Calculated properties

Task: estimate the PBE+D3(BJ) result for Bi substituting for Se (site 2 of 3) in In4Se3S (P3m1) (8.33% Bi).
Answer: cell parameter a 3.978 Å, c lattice constant 16.85 Å, average distance from the impurity site to the 3 nearest atoms 2.927 Å and relative change in volume per atom 1.543 %

Q: What does PBEsol give for MgGeN2(11-20) (R3m, no. 160) (8.0 Å thick layer)?
A: The valence band maximum below the vacuum level is 5.0 eV.

Q: What does r2SCAN give for the (11-20) surface of AgCrTe2 (R3m) (4.1 Å film) (remark: doubtful: it includes the strain energy of another functional's geometry)?
A: The surface energy per unit area is 0.4 J m⁻².

Task: estimate the SevenNet-l3i5 (machine-learned potential) result for a neutral vacant gallium site (Va_Ga) (site 1 of 4) in indium gallium aluminum antimonide InGa4AlSb6 (P3m1, no. 156) (pure-element reservoirs, 36-atom supercell).
Answer: ΔEf 1.3 eV

Task: estimate the PBE result for the (100) facet of iron zirconium silicide Fe2ZrSi2 (I4/mmm, no. 139) (5.7 Å thick layer) (remark: doubtful).
Answer: electronic density of states near the Fermi level (within about 0.2 eV) 1.025 states/eV per atom

Task: estimate the HSE06 result for alpha-PbO2-type SnO2 (Pbcn).
Answer: theoretical band gap 2.7 eV
Experimentally, SnO2 (Pbcn) has a band gap of 3.74 eV (film, optical transmission).

Task: estimate the WC result for rutile VO2(001) (4.1 Å thick layer).
Answer: electronic density of states near the Fermi level (within about 0.2 eV) 0.646 states/eV per atom

Task: estimate the PBE result for the (100) surface of WTiO4 (Imm2) (4.0 Å film).
Answer: mean NN distance 1.855 Å, z_max − z_min of the slab's atomic positions 2.412 Å and shortest interatomic contact 1.845 Å

Q: What does LDA give for cotunnite-type CaH2(010) (8.8 Å thick layer)?
A: The electron affinity is 1.7 eV.

Task: estimate the PET-MAD-S 1.6 (machine-learned potential) result for Si2GeN4 (Imma, no. 74).
Answer: average volume per atom 9 Å3/atom

Task: estimate the r2SCAN result for BaTeO3(001) (P21/m, no. 11) (20.3 Å thick layer).
Answer: electron affinity 2.2 eV

Q: What does SCAN give for the cobalt nickel silicide Co3NiSi2 (Pm, no. 6)?
A: The magnetic moment per atom is 0.4 μB per atom.